First-principles data

Q: What does LDA give for YBCO (Ba2YCu3O7)?
A: The Cu spin magnetic moment m_s is 0.00 Bohr magnetons.

Task: estimate the RPBE result for MnSiO₃ clinopyroxene.
Answer: isotropic shear modulus 25.4 GPa, tensile modulus (isotropic) 70.7 GPa, orientation-averaged Poisson's ratio 0.395, stiffness matrix element C11 219 GPa, stiffness matrix element C12 88.3 GPa and stiffness matrix element C13 104 GPa

Task: estimate the G0W0@r2SCAN result for defect chalcopyrite ZnGa2Se4 in I-4 (on the r2SCAN structure).
Answer: computed band-gap energy 2.93 eV
As measured, it has a band gap of 2.2 eV (defect chalcopyrite, 298 K, approximate).

Task: estimate the PBEsol result for YB4 in P4/mbm.
Answer: average volume per atom 9.9 Å^3/atom
Experiment gives it a volume of 10.16 Å³/atom (diffraction).

Task: estimate the optB86b-vdW result for Nb₂CAs MAX phase in P6₃/mmc, hexagonal.
Answer: isotropic shear modulus 126 GPa, tensile modulus (isotropic) 315 GPa, orientation-averaged Poisson's ratio 0.254, stiffness matrix element C11 342 GPa, stiffness matrix element C12 116 GPa and stiffness matrix element C13 166 GPa

Task: estimate the PBE+U result for MgCr2O4 in Cmcm.
Answer: unit-cell edge length a 2.875 Å, lattice parameter b 9.639 Å and c-axis lattice parameter 9.783 Å
In the lab, MgCr2O4 (Cmcm) shows a = 2.851, b = 9.489, c = 9.679 Å (powder, X-ray diffraction, on the paper's own axes).

Q: What does HSE06 give for CsCl-type LuPd in Pm-3m?
A: The unit-cell edge length a is 3.443 Å.
In experiments on it, a = 3.415 Å (diffraction).

Q: What does r2SCAN0 give for Nb5Si3 in I4/mcm?
A: The E_f is -0.89 eV per atom.
In experiments on it, the formation enthalpy is -116 kcal/mol (298 K).

Task: estimate the optB86b-vdW result for γ'-MoC in P63/mmc.
Answer: average volume per atom 10.4 Å^3/atom

Q: What does PBE+D3 give for TaTlS₃ in Pnma, orthorhombic?
A: The unit-cell edge length a is 9.130 Å, the lattice parameter b is 3.484 Å and the c-axis lattice parameter is 14.233 Å.
Measurements on it find a = 9.228, b = 3.503, c = 14.209 Å (diffraction, on the paper's own axes).

Q: What does G0W0@r2SCAN give for Zn₂PN₃ in Cmc2₁, orthorhombic (on the r2SCAN structure)?
A: The computed direct gap E_g^dir is 5.24 eV.

Task: estimate the vdW-DF3-opt2 result for omeiite (OsAs2) in Pnnm.
Answer: average volume per atom 17.2 Å^3/atom
In experiments on it, the volume is 16.82 Å³/atom (diffraction).

Q: What does vdW-DF3-opt2 give for cubic CdSe in F-43m, cubic?
A: The E_f is -0.56 eV per atom.
In the lab, CdSe (hexagonal, P63mc) shows a formation enthalpy of -136 kJ/mol, or -0.705 eV/atom.

Q: What does revPBE give for LiCsSO₄ in Pnma, orthorhombic?
A: The unit-cell edge length a is 9.256 Å, the lattice parameter b is 5.617 Å and the c-axis lattice parameter is 9.849 Å.
When LiCsSO4 (Pnma) is measured, a = 8.809, b = 5.449, c = 9.444 Å (diffraction, on the paper's own axes).

Task: estimate the PBEsol result for CaTiSiO5 in C2/c.
Answer: average volume per atom 11.4 Å^3/atom
When it is measured, the volume is 11.43 Å³/atom (diffraction).

Task: estimate the rVV10 result for C15 Mo₂Zr in Fd-3m, cubic.
Answer: total magnetic moment per atom 0.00 μB per atom

Q: What does AM05 give for tetragonal GdC₂?
A: The average volume per atom is 14.0 Å^3/atom.

Task: estimate the PET-MAD, Reuss's bound at 300 K, on a structure that the potential relaxed and DFT didn't result for Al₂ZnO₄ spinel.
Answer: B_0 188 GPa
Experimentally, it has a bulk modulus of 201.7 GPa (normal spinel, high-pressure powder X-ray diffraction).

Task: estimate the LDA result for cubic BAs in F-43m.
Answer: high-frequency dielectric constant 9.66

Q: What does optB88-vdW give for Nowotny chimney-ladder Mn₁₅Si₂₆?
A: The E_f is -0.30 eV per atom.

Task: estimate the PBE0 result for WCoBa₂O₆ in Fm-3m, cubic.
Answer: computed band-gap energy 3.79 eV
In the lab, WCoBa2O6 (Fm-3m) shows a band gap of 2.46 eV (powder, diffuse reflectance).

Q: What does r2SCAN+rVV10 give for La₅Si₃ in I4/mcm, tetragonal?
A: The La spin magnetic moment m_s is 0.34 Bohr magnetons.

Task: estimate the B3LYP result for rhombohedral FeBiO₃.
Answer: computed direct gap E_g^dir 3.68 eV

Task: estimate the HSEsol result for LuN in Fm-3m, cubic.
Answer: unit-cell edge length a 4.720 Å
Experimentally, it has a = 4.76 Å (powder).